Q: What does DFT (r2SCAN) give for Ga5AlN2P4 (P3m1, trigonal)?
A: The V/N is 17.2 Å3/atom.

Q: What does HSE12 give for TaWRu (Amm2, orthorhombic)?
A: The V/N is 15.7 Å3/atom.

Task: estimate the DFT (r2SCAN) result for LaCo2B2 (I4/mmm, tetragonal).
Answer: V/N 13.2 Å3/atom

Q: What does PBEsol+D3(BJ) give for Cd2Hg3S5 (R3m, rhombohedral)?
A: The V/N is 24.6 Å3/atom.

Task: estimate the SOGGA result for Mg3Hf3NiPd5 (Cmm2, orthorhombic).
Answer: V/N 16.6 Å3/atom

Experiment gives TiNi3 (P63/mmc) a volume of 11.67 Å³/atom (diffraction).
Task: estimate the DFT (LDA) result for TiNi3 (Fmmm).
Answer: V/N 11.0 Å3/atom

Q: What does DFT (PBEsol) give for AgNi2AlO4 (I-42m, tetragonal) (-1.2% biaxial strain in the (110) plane)?
A: The V/N is 11.3 Å3/atom.

Task: estimate the HISS result for SrRu2SiAs (I4mm, tetragonal).
Answer: V/N 18.3 Å3/atom

Task: estimate the DFT (r2SCAN) result for TaTiC2 (P4/mmm, tetragonal).
Answer: V/N 10.7 Å3/atom

Q: What does r2SCAN+SOC give for ZrPd2Au (I4/mmm, tetragonal)?
A: The V/N is 16.7 Å3/atom.

Q: What does Stillinger-Weber (force field) give for Zn6S3Se2Te (P31m, trigonal)?
A: The V/N is 22.4 Å3/atom.

Q: What does PET-OMAD-S (machine-learned potential) give for Ge3Si5 (R3m, rhombohedral) (+0.8% uniaxial strain along [0001])?
A: The V/N is 21.0 Å3/atom.

In the lab, BaSi2 (P-3m1) shows a volume of 25.20 Å³/atom (diffraction).
Task: estimate the r2SCAN+SOC result for BaSi2 (P63/mmc).
Answer: V/N 25.3 Å3/atom

Q: What does DFT (PBEsol) give for Sr2PdAuN (P4/mmm, tetragonal)?
A: The V/N is 21.6 Å3/atom.

Q: What does HSE12s give for CaYPt4In2 (P-6m2, hexagonal)?
A: The V/N is 20.3 Å3/atom.

Q: What does HSEsol give for ScPdCu4 (F-43m, cubic)?
A: The V/N is 13.3 Å3/atom.